{"compound": "Fe3GaO6", "space_group": "R3", "method": "DFT-PBEsol", "calculated band gap [eV]": 0.69}
{"compound": "Sr-Nb-Ni-Ga compound SrNbNi2Ga2", "space_group": "Imm2", "system": "at 0.5 GPa", "method": "DFT-PBE", "calculated band gap [eV]": 0.00}
{"compound": "RbNaH2O2", "space_group": "Pm", "system": "-3% uniaxial strain along [001]", "method": "GW (G₀W₀@PBE)", "calculated band gap [eV]": 5.27}
{"compound": "wurtzite MgSe", "space_group": "P6_3mc", "method": "PBEsol+D3", "calculated band gap [eV]": 2.63, "experimental value": "MgSe (zincblende, F-43m): band gap 4.0 eV"}
{"compound": "Cu-Au-Ag compound Cu2AuAg", "space_group": "Pmm2", "system": "+1% biaxial strain in the (001) plane", "method": "rSCAN", "calculated band gap [eV]": 0.00}
{"compound": "bismuth titanium aluminum oxide BiTiAl2O6", "space_group": "R3", "method": "DFT-PBE", "calculated band gap [eV]": 0.00}
{"compound": "MnP-type NiSi", "space_group": "Pnma", "system": "at 12 GPa", "method": "DFT-r2SCAN", "calculated band gap [eV]": 0.00, "experimental value": "NiSi (Pnma) at ambient pressure: band gap 0 eV (a metal, no gap)"}
{"compound": "SiSSe", "space_group": "P3m1", "system": "+1.5% shear strain between [1-100] and [0001]", "method": "GW (G₀W₀@PBE)", "calculated band gap [eV]": 1.42}
{"compound": "Co3PdMn2", "space_group": "P3m1", "system": "+6.75% shear strain between [0001] and [11-20]", "method": "DFT-PBEsol", "calculated band gap [eV]": 0.00}
{"compound": "molybdenum rhenium sulfide MoReS4", "space_group": "P-6m2", "method": "TPSS", "calculated band gap [eV]": 0.00}
{"compound": "gallium aluminum phosphide Ga5AlP6", "space_group": "Cm", "system": "+1.5% shear strain between [001] and [010]", "method": "HSE06@PBE", "calculated band gap [eV]": 2.23}
{"compound": "scandium bismuth iron oxide ScBi2FeO6", "space_group": "R3", "system": "+1.5% uniaxial strain along [0001]", "method": "HSEsol", "remark": "not the ground state", "calculated band gap [eV]": 3.43}